DFT results

## PbCdSe2 (P-6m2)
LDA results
calculated band gap: 0.00 eV

## CV2 (P-3m1), +1.5% biaxial strain parallel to (0001)
PBE results
DOS near EF (about ±0.2 eV): 0.562 states/eV per atom
mean Fermi velocity ⟨vF⟩: 2.170 10⁵ m/s

## Ge15Si (P3m1), +1.2% biaxial strain in the (0001) plane
GFN1-xTB (tight binding) results
calculated band gap: 0.00 eV

## Ge2N2O (Imm2)
MACE-MPA-0 (machine-learned potential) results
V/N: 14.1 Å^3/atom
measured: Ge2N2O (Cmc21): volume = 13.68 Å³/atom (diffraction)

## orthorhombic tridymite (SiO2) (C2221)
non-SCC DFTB (tight binding) results
V/N: 13.9 Å^3/atom
measured: volume = 15.08 Å³/atom (diffraction)

## ScInN2 (R-3m), +0.5% biaxial strain in the (0001) plane
PBE results
energy difference ΔE with respect to the unstrained lattice: 0.697 meV atom⁻¹
avg. in-plane stress (+ = tension): 2.020 GPa

## Ge3Hf3N8 (P-6)
PBE results
V/N: 14.9 Å^3/atom

## Ge2MoCrTe6, nanosheet, +2% in-plane uniaxial strain perpendicular to the shortest lattice vector, other dimensions fixed
HSE06 results
magnetic moment per atom: 0.60 Bohr magnetons per atom

## Zn3S2Se (P3m1), at 3 GPa
PBE0 results
calculated lowest direct bandgap: 3.650 eV

## NbRu2Al (P4/mmm), shear strain of +2.25% between the [110] and [001] directions
LDA results
DOS near EF (about ±0.2 eV): 0.311 states/eV per atom
mean Fermi velocity ⟨vF⟩: 4.479 10⁵ m/s
energy difference ΔE with respect to the unstrained lattice: 2.433 meV atom⁻¹
τ_shear: 2.454 GPa

## K2HI (P4/mmm), 1 GPa
PBEsol results
V/N: 28.0 Å^3/atom

## ordered Sr0.5Ba0.5PbS3 (I-42m), 2 GPa
PBEsol results
remark: doubtful
DOS near EF (about ±0.2 eV): 0.086 states/eV per atom

## MgSiO3 perovskite
r²SCAN results
remark: doubtful: it includes the strain energy of another functional's geometry
energy per atom referenced to the C2/m structure: -54.54 meV atom⁻¹

## ordered Sn0.5Ge0.5Sb2S4, nanosheet
PBEsol results
IP: 5.53 eV

## TiGeO4 (P-421m), on the lattice of SnGeO4
PBE results
electron effective mass m*: 1.76 m_0

## La2NiAlO6 (P4/mmm)
revPBE results
DOS near EF (about ±0.2 eV): 0.102 states/eV per atom
spin polarization near the Fermi level: 1.86 %

## SrZr3O6 (P4/mmm)
PBEsol+U results
V/N: 13.7 Å^3/atom

## ordered Hf0.25Zr0.25Ti0.5Si (Pmmm)
vdW-DF results
remark: doubtful: it includes the strain energy of another functional's geometry
formation enthalpy: -0.36 eV/atom

## Ga3P2As (C222)
HSE06@PBE results
calculated band gap: 1.84 eV

## ScBiAl2O6 (R3), -1.6% [0001] uniaxial strain
PBE results
length of lattice vector a: 5.286 angstrom
c lattice constant: 13.15 angstrom
mass density: 6.321 g cm⁻³
nearest-neighbor distance averaged over all atoms: 1.970 angstrom
shortest center-to-vertex distance in the Al coordination polyhedron: 1.886 angstrom
maximum distance from Al to its first-shell neighbors: 1.990 angstrom

## ordered InP0.5As0.25Sb0.25 (R3m)
PBE results
V/N: 29.6 Å^3/atom

## ordered Mg0.5Zn0.5Al2O4 (F-43m)
PBEsol results
formation enthalpy: -2.88 eV/atom

## A15 Mo3Ge, fixed Mo3Pt cell
PBEsol results
DOS at the Fermi level: 0.430 states/eV per atom

## LiTi2Mn6O13 (R-3)
PBE+U results
V/N: 11.6 Å^3/atom